Compound, Symmetry, Case, Method, Remark, Result, experimental value
lithium hydride, Fm-3m, -, PBE+D3(BJ), -, average volume per atom 7.3 Å³ per atom, volume = 8.16 Å³/atom (diffraction)
hexagonal perovskite cesium magnesium trichloride, -, "+1.5% uniaxial strain along [0001], other dimensions held", DFT-LDA, -, mh* (harmonic average over directions) 1.558 mₑ; ΔE vs. the undeformed cell 1.070 meV/atom; uniaxial stress σ (positive in tension) 0.872 GPa, -
Hg3SiTe, Pmmm, -, LDA (VWN), doubtful, density of states within about 0.2 eV of the Fermi energy 0.282 states/eV per atom, -
GaB3N2P2, Imm2, +0.8% biaxial strain in the (010) plane, MACE-MPA-0+D3(BJ) (machine-learned potential), doubtful: it relaxed to a cell whose proportions differ from the given one's by over 8%, average volume per atom 14.0 Å³ per atom, -
Si5C4Sn, R3m, at 10 GPa, DFT (PBEsol), -, dilatation ΔV/V -9.078 %, -
Sn5Ge4Si, Cm, +1% uniaxial strain along [010], DFT-LDA, -, average volume per atom 26.9 Å³ per atom, -
AlTiGeN, P-6m2, -1% biaxial strain in the (0001) plane, rev-vdW-DF2, -, lattice parameter along the a axis 3.038 Å; c-axis lattice parameter 16.23 Å; density 4.135 g/cc; average nearest-neighbor distance 2.370 Å; d_min(Al–first shell) 2.793 Å; maximum first-shell bond length around aluminum 3.038 Å, -
B2 cobalt monoaluminide, -, -, PBE+SOC, doubtful, average electron speed at the Fermi level 3.030 10⁵ m/s, -
minrecordite CaZnC2O6, -, -, GW (G₀W₀@PBE), -, calculated lowest direct band-gap energy E_dir 7.875 eV, -
TaV4N5, R-3m, at 8 GPa, DFT (PBEsol), -, lattice parameter along the a axis 2.906 Å; c-axis lattice parameter 35.60 Å; density 8.699 g/cc; average nearest-neighbor distance 2.043 Å; average V-site bond length (6 nearest neighbors) 2.033 Å, -
bismuth(III) telluride, -, freestanding sheet, SCAN, -, conduction band minimum below the vacuum level 4.32 eV, -
Ruddlesden–Popper LiLaTiO4, -, -0.75% biaxial strain in the (001) plane, PET-OMAD-S (machine-learned potential), doubtful: it relaxed to a cell whose proportions differ from the given one's by over 8%, average volume per atom 11.9 Å³ per atom, unstrained LiLaTiO4 (P4/nmm): volume = 12.28 Å³/atom (diffraction)
Sb4S3Te3, P2/m, -, PBE+D3(BJ), without LO-TO splitting, highest Γ-point phonon frequency 240 cm-1, -
NiSb3, Im-3, -, DFT (PBEsol), -, average volume per atom 23.6 Å³ per atom, -
BeSc3PS4, P-43m, -, DFT (PBE), -, static dielectric constant ε0 14.8, -
BaAl2ZrO6, Imm2, -, r2SCAN meta-GGA, doubtful: it includes the strain energy of another functional's geometry, formation energy -3.23 eV/atom, -
CrNbC2, R-3m, -, SevenNet-0 (machine-learned potential), -, Hill shear modulus 90.28 GPa; isotropic Young's modulus in the Voigt–Reuss–Hill (VRH) scheme 241.6 GPa; c11 379.3 GPa; c12 211.2 GPa; c13 188.6 GPa; c33 316.2 GPa, -
IrNiSi4, R-3m, at 2.5 GPa, DFT (PBEsol), -, density of states within about 0.2 eV of the Fermi energy 0.216 states/eV per atom, -
ordered Sc0.5In0.5N, R-3m, "+1% biaxial strain in the (0001) plane, other dimensions held", DFT (PBEsol), -, ΔE vs. the undeformed cell 3.529 meV/atom; average in-plane stress (σxx + σyy)/2 (tensile > 0) 4.606 GPa, -
Sr2RuNbO6, I4/m, -0.5% biaxial strain in the (001) plane, DFT (PBE), -, net spin moment 0.10 Bohr magnetons per atom, -
orthorhombic NiGe, Pnma, -2% biaxial strain in the (001) plane, DFT (PBEsol), -, lattice parameter along the a axis 5.192 Å; cell parameter along the b axis 3.390 Å; c-axis lattice parameter 5.881 Å; density 8.427 g/cc; average nearest-neighbor distance 2.314 Å; d_min(Ge–first shell) 2.314 Å, "NiGe (Pnma): a = 5.4, b = 3.45, c = 5.85 Å (powder, X-ray diffraction, on the paper's own axes)"
titania, P42/nmc, -, PW91, -, average volume per atom 10.2 Å³ per atom, TiO2 (P42/mnm): volume = 10.40 Å³/atom (diffraction)
Ta2Nb3N5, P-6m2, "-2.25% biaxial strain in the (0001) plane, other dimensions held", DFT (PBE), -, calculated bandgap 0.00 eV, -
PbSnSeTe, P4/mmm, -, PET-MAD-S 1.6 (machine-learned potential), -, formation energy -0.43 eV/atom, -
indium(III) nitride, -, -, optB88-vdW, -, average volume per atom 16.4 Å³ per atom, volume = 15.39 Å³/atom (diffraction)
Fe3Pt2Ni7, Pmmm, -, MACE-MPA-0 (machine-learned potential), -, bulk modulus 215 GPa, -
ordered Ta0.5Nb0.5As0.5P0.5, Imm2, +0.75% biaxial strain in the (001) plane, DFT (PBE), -, average electron speed at the Fermi level 3.420 10⁵ m/s; ΔE vs. the undeformed cell 1.882 meV/atom; average in-plane stress (σxx + σyy)/2 (tensile > 0) 2.532 GPa, -
KTlO2, R-3m, -, PET-MAD-S 1.6 (machine-learned potential), -, average volume per atom 15.7 Å³ per atom, -
Ti2VMn2Zn3, Amm2, "+3% biaxial strain in the (001) plane, other dimensions held", MACE-MPA-0 (machine-learned potential), -, ΔE vs. the undeformed cell 16.47 meV/atom; average in-plane stress (σxx + σyy)/2 (tensile > 0) 5.797 GPa, -
beta-lead(IV) oxide, -, "-3% uniaxial strain along [001], other dimensions held", PW91, -, ΔE vs. the undeformed cell 10.23 meV/atom; uniaxial stress σ (positive in tension) -7.223 GPa, -
ordered Na0.75Li0.25S, P-6m2, "-3% uniaxial strain along [0001], other dimensions held", DFT (PBEsol), doubtful, static dielectric constant ε0 8.7, -
Y2Sc3N5, R-3m, -, DFT-LDA, -, formation energy -2.18 eV/atom, -